Q: What does HSE06 hybrid DFT give for Cl2 Na1 (I4/mmm) (remark: without LO-TO splitting)?
A: The maximum zone-center phonon frequency (no LO-TO splitting) is 531 cm-1.

Task: estimate the DFT (PBEsol) result for Sn5C3 (R3m) (remark: without LO-TO splitting).
Answer: maximum zone-center phonon frequency (no LO-TO splitting) 1056 cm-1

Task: estimate the DFT (PBEsol) result for C1 In1 Ti2 (R3m) (keeping the MgTi2C lattice) (remark: without LO-TO splitting).
Answer: maximum zone-center phonon frequency (no LO-TO splitting) 649 cm-1

Q: What does PET-OMat-S (machine-learned potential) give for Ge2 Ir1 Ni2 Pt1 (P4mm) (remark: without LO-TO splitting)?
A: The maximum zone-center phonon frequency (no LO-TO splitting) is 282 cm-1.

Task: estimate the r2SCAN meta-GGA result for Ag1 S1 Se1 Y1 (Cmm2) (remark: without LO-TO splitting).
Answer: maximum zone-center phonon frequency (no LO-TO splitting) 296 cm-1

Q: What does r2SCAN meta-GGA give for Cu1 Pt1 Sr1 Zn1 (R3m) (+2.4% uniaxial deformation along [1-100], cell otherwise fixed) (remark: without LO-TO splitting)?
A: The maximum zone-center phonon frequency (no LO-TO splitting) is 213 cm-1.

Task: estimate the GFN1-xTB (tight binding) result for In5 N4 Sb1 (I-4) (remark: without LO-TO splitting).
Answer: maximum zone-center phonon frequency (no LO-TO splitting) 448 cm-1

Task: estimate the N12 result for Cd1 Hg4 Se1 Te4 (R3m) (remark: without LO-TO splitting).
Answer: maximum zone-center phonon frequency (no LO-TO splitting) 154 cm-1

Q: What does DFT (PBEsol) give for Ca4As2BrI (R-3m) (remark: without LO-TO splitting)?
A: The maximum zone-center phonon frequency (no LO-TO splitting) is 234 cm-1.

Q: What does EAM (force field) give for PdPt5Ag2 (Immm) (+0.8% uniaxial strain along [001]) (remark: without LO-TO splitting)?
A: The maximum zone-center phonon frequency (no LO-TO splitting) is 220 cm-1.

Q: What does PET-MAD-S 1.6 (machine-learned potential) give for Ag2 Al2 Cu3 (C2/m) (-3% [001] uniaxial strain) (remark: without LO-TO splitting)?
A: The maximum zone-center phonon frequency (no LO-TO splitting) is 293 cm-1.

Task: estimate the HSE06 hybrid DFT result for ordered Sn0.25Si0.75 (Pmmn) (remark: without LO-TO splitting).
Answer: maximum zone-center phonon frequency (no LO-TO splitting) 506 cm-1

Q: What does r2SCAN meta-GGA give for Hg2 Mg1 S3 (Imm2) (remark: without LO-TO splitting)?
A: The maximum zone-center phonon frequency (no LO-TO splitting) is 346 cm-1.

Task: estimate the HSE06 hybrid DFT result for Au2 Mg1 Pd3 (P-3m1) (remark: without LO-TO splitting).
Answer: maximum zone-center phonon frequency (no LO-TO splitting) 228 cm-1

Task: estimate the DFT (PBEsol) result for CuPS (Pmn21) (remark: without LO-TO splitting).
Answer: maximum zone-center phonon frequency (no LO-TO splitting) 482 cm-1

Task: estimate the AM05 result for trinickel aluminide (Fm-3m) (remark: without LO-TO splitting).
Answer: maximum zone-center phonon frequency (no LO-TO splitting) 350 cm-1

Q: What does r2SCAN meta-GGA give for Cs2AgRhCl6 (P-3m1) (-2% biaxial strain in the (10-10) plane) (remark: without LO-TO splitting)?
A: The maximum zone-center phonon frequency (no LO-TO splitting) is 299 cm-1.

Task: estimate the DFT (PBEsol) result for As2 Ca3 P1 (P-62m) (+1.5% [0001] uniaxial strain) (remark: without LO-TO splitting).
Answer: maximum zone-center phonon frequency (no LO-TO splitting) 398 cm-1

Q: What does HSE06 hybrid DFT give for Cu1 Mg1 Y1 Zn1 (F-43m) (remark: without LO-TO splitting)?
A: The maximum zone-center phonon frequency (no LO-TO splitting) is 223 cm-1.

Q: What does PET-OMat-S (machine-learned potential) give for niobium diarsenide (C2/m) (+1.5% (100) biaxial strain) (remark: without LO-TO splitting)?
A: The maximum zone-center phonon frequency (no LO-TO splitting) is 260 cm-1.
Measurements on unstrained NbAs2 (monoclinic, C2/m) find a highest zone-centre phonon of 300 cm⁻¹ (single crystal, 10 K, polarized Raman scattering).

Task: estimate the PET-MAD-S 1.6 (machine-learned potential) result for F6 Rb2 Zn1 (Fm-3m) (remark: without LO-TO splitting).
Answer: maximum zone-center phonon frequency (no LO-TO splitting) 495 cm-1

Task: estimate the PET-OMat-S+D3(BJ) (machine-learned potential) result for In1 N4 Sc2 Y1 (R-3m) (remark: without LO-TO splitting).
Answer: maximum zone-center phonon frequency (no LO-TO splitting) 617 cm-1

Q: What does r2SCAN meta-GGA give for Cd3 Se2 Te1 (P3m1) (+1.5% (0001) biaxial strain) (remark: without LO-TO splitting)?
A: The maximum zone-center phonon frequency (no LO-TO splitting) is 191 cm-1.

Task: estimate the DFT (PBEsol) result for Al2 In2 La1 (I4/mmm) (remark: without LO-TO splitting).
Answer: maximum zone-center phonon frequency (no LO-TO splitting) 248 cm-1